Simulation summary

At the r2SCAN+U level, O3-NaCrO2 (#166) shows a shear modulus μ of 92 GPa and a Young's modulus (Y) of 225 GPa.

At the r²SCAN level, ZrRuSi (#189) shows a density of 7.69 g/cc, a decomposition energy (negative if stable) of 10 meV per atom, a cohesive energy (E_coh) of 6.54 eV/atom and an electronic density of states at the Fermi level N(E_F) of 0.43 per eV per atom.

At the r²SCAN level, SrMg2Au4 (#139) shows a compression modulus of 79 GPa.

At the r2SCANh level, VN (I4/mmm) shows a maximum local moment m_max of 1.30 μB and a magnetization of 0.00 T.

According to vdW-DF3-opt2, Bi4Te3S3 (R3m) has a density of 7.27 g/cc and a decomposition energy (negative if stable) of 11 meV per atom.

In the lab, CrTe2 (P-3m1) shows a saturation moment per atom of 0.7 μB (magnetisation). According to r2SCAN+rVV10, 1T-CrTe2 (P-3m1) (remark: the magnetic order is undecided) has a maximum local moment m_max of 2.96 μB, a magnetization of 0.38 T, a magnitude of the spin polarisation of the Fermi-level density of states of 29 % and an energy of the lowest non-ferromagnetic order relative to the ferromagnetic state of 2 meV per magnetic atom.

At the r²SCAN level, Pb in dilute solid solution in CoNi7Si8 (#2) shows an enthalpy of solution of Pb of 2.25 eV, a solution enthalpy ΔH_sol of Pb at the solid solubility limit of 2.25 eV and a lattice volume change per dissolved lead atom of 12.5 Å3.

According to r²SCAN, IrAg3 (#65) has a compression modulus of 137 GPa.

According to r2SCAN+rVV10, the (10-1) surface of Sn3SbSe6 (P21/m) (remark: perhaps lowered by a distortion) has a surface energy of 0.21 J m-2.

According to r²SCAN, LaCu3 (#194) has a density of 7.27 g/cc, a decomposition energy (negative if stable) of 84 meV per atom, a cohesive energy (E_coh) of 3.98 eV/atom and an electronic density of states at the Fermi level N(E_F) of 0.65 per eV per atom.

According to r²SCAN, ZrPt4Ga6 (#187) has a density of 11.83 g/cc, a decomposition energy (negative if stable) of 115 meV per atom, a cohesive energy (E_coh) of 4.79 eV/atom and an electronic density of states at the Fermi level N(E_F) of 0.28 per eV per atom.

Experiment gives BeS (F-43m) a formation enthalpy of -234.3 kJ/mol (298 K). At the r²SCAN level, wurtzite BeS (#186) shows an enthalpy of formation of -1.22 eV/atom.